{"compound": "SnHfSiGeO7", "space_group": "P1", "method": "r²SCAN+D3(BJ)-ATM", "me* [m₀]": 1.30}
{"compound": "Ba3Ti2S6", "space_group": "I4/mmm", "method": "PBEsol", "DOS within ~0.4 eV of EF [states/eV per atom]": 0.622, "near-EF spin polarization [%]": 8.18, "highest spin moment of any atom [μB]": 0.095}
{"compound": "AgBO2", "space_group": "Cc", "method": "HSE06", "theoretical lowest direct band-gap energy E_dir [eV]": 2.827}
{"compound": "SiGe4C", "space_group": "P3m1", "system": "at 6 GPa", "method": "GFN1-xTB (tight binding)", "DOS within ~0.2 eV of EF [states/eV per atom]": 0.114}
{"compound": "K2PbGeBr6", "space_group": "R3", "system": "at 6 GPa", "method": "r2SCAN", "remark": "without LO-TO splitting", "ω_max(Γ) [cm^-1]": 206}
{"compound": "Ba3SSe2", "space_group": "P-3m1", "method": "PET-OMAD-S (machine-learned potential)", "elastic modulus C44 [GPa]": 30.87, "isotropic Poisson ratio (VRH)": 0.271, "vL (polycrystal) [km s⁻¹]": 3.751, "transverse acoustic velocity vT in polycrystalline form [km s⁻¹]": 2.102, "Debye temperature derived from elastic moduli [K]": 214.8}
{"compound": "HfTa2NbC4", "space_group": "P4/mmm", "method": "mBEEF", "theoretical VBM–CBM gap [eV]": 0.0}
{"compound": "AlB2-type CrB2", "space_group": "P6/mmm", "system": "+1.5% equibiaxial strain in (11-20)", "method": "SOGGA", "remark": "without LO-TO splitting", "ω_max(Γ) [cm^-1]": 954}
{"compound": "ScSO", "space_group": "Cm", "method": "HSE06", "theoretical VBM–CBM gap [eV]": 2.8}
{"compound": "Ta2Mo", "space_group": "P4/mmm", "method": "PBEsol", "mean atomic volume [Å3/atom]": 17}
{"compound": "RaBi2O6", "space_group": "P-31m", "method": "LDA", "average high-frequency dielectric constant": 4.242, "polarization-averaged long-wavelength refractive index": 2.060}
{"compound": "Mg3Zn4S5Se2", "space_group": "R3m", "method": "mBJ", "theoretical lowest direct band-gap energy E_dir [eV]": 3.351}
{"compound": "rutile-type SiO2", "system": "under uniaxial strain of -3% in the [100] direction, other dimensions fixed", "method": "B1WC", "theoretical lowest direct band-gap energy E_dir [eV]": 7.806, "observed": "unstrained SiO2 (P42/mnm): optical gap = 8.75 eV (single crystal, 290 K, optical absorption threshold)"}
{"compound": "ScCuSSe", "space_group": "C2/m", "method": "SevenNet-l3i5+D3(BJ) (machine-learned potential)", "mean atomic volume [Å3/atom]": 19}
{"compound": "Co4AlGa2Ge", "space_group": "Pmmm", "method": "r2SCAN", "mean atomic volume [Å3/atom]": 12}
{"compound": "InAl3P4", "space_group": "Amm2", "method": "r2SCAN", "remark": "without LO-TO splitting", "ω_max(Γ) [cm^-1]": 436}
{"compound": "LaMnSi", "space_group": "P4/nmm", "method": "LDA", "magnetic moment per atom [μB/atom]": 0.6, "observed": "saturation moment per atom = 0.08 μB (PbFCl type)"}
{"compound": "Ni2BiPTe2", "space_group": "Pm", "method": "rVV10", "DOS within ~0.4 eV of EF [states/eV per atom]": 0.535, "highest zone-center phonon frequency of the computed cell [cm^-1]": 292.2, "mixing energy relative to NiPTe and NiBiTe in the P3m1 structure [meV/atom]": 3.048}
{"compound": "TiGe", "space_group": "P213", "method": "HSE06", "DOS within ~0.2 eV of EF [states/eV per atom]": 0.677}
{"compound": "Cl", "space_group": "P21/c", "system": "at 3 GPa", "method": "r²SCAN+D3(BJ)", "theoretical lowest direct band-gap energy E_dir [eV]": 2.313}
{"compound": "NaAlPH", "space_group": "P63mc", "system": "at 10 GPa", "method": "r2SCAN", "remark": "without LO-TO splitting", "ω_max(Γ) [cm^-1]": 1826}
{"compound": "Sn4SiGe3", "space_group": "Cm", "method": "PET-MAD-S 1.6 (machine-learned potential)", "ΔEf [eV/atom]": 0.1}
{"compound": "RuPSe", "space_group": "P21/c", "system": "at 12 GPa", "method": "HSE06", "theoretical VBM–CBM gap [eV]": 1.0}
{"compound": "MgCd4Se3S2", "space_group": "C2", "method": "PET-OMAD-S+D3(BJ) (machine-learned potential)", "mean atomic volume [Å3/atom]": 25}
{"compound": "CoGa2", "space_group": "P4/mmm", "system": "+1% equibiaxial strain in (110)", "method": "rev-vdW-DF2", "mean atomic volume [Å3/atom]": 15}
{"compound": "Ti3GaN4", "space_group": "Pm-3m", "method": "PET-OMAD-S (machine-learned potential)", "transverse acoustic velocity vT in polycrystalline form [km s⁻¹]": 5.521, "Debye temperature derived from elastic moduli [K]": 866.3}
{"compound": "Ba2SnOS3", "space_group": "Immm", "method": "PBEsol+U", "me* [m₀]": 0.30}
{"compound": "LaCuO2", "space_group": "P63/mmc", "method": "SevenNet-0 (machine-learned potential)", "ΔEf [eV/atom]": -2.4}
{"compound": "MgRuPdIn", "space_group": "F-43m", "system": "-1.6% equibiaxial strain in (111)", "method": "PBEsol", "DOS within ~0.2 eV of EF [states/eV per atom]": 0.411, "⟨vF⟩ [10⁵ m/s]": 5.611, "ΔE vs. the undeformed cell [meV/atom]": 7.845, "mean in-plane stress σ∥ (positive = tensile) [GPa]": -5.121}
{"compound": "RhPdO2", "space_group": "R-3m", "method": "HSE12s", "DOS within ~0.4 eV of EF [states/eV per atom]": 0.092}
{"compound": "BaHfS3", "space_group": "Cmmm", "method": "M06", "theoretical lowest direct band-gap energy E_dir [eV]": 2.529}
{"compound": "Bi2STeBr2", "space_group": "P3m1", "method": "optPBE-vdW", "elastic modulus C13 [GPa]": 9.83, "elastic modulus C33 [GPa]": 20.68, "elastic modulus C44 [GPa]": 6.49, "isotropic Poisson ratio (VRH)": 0.279}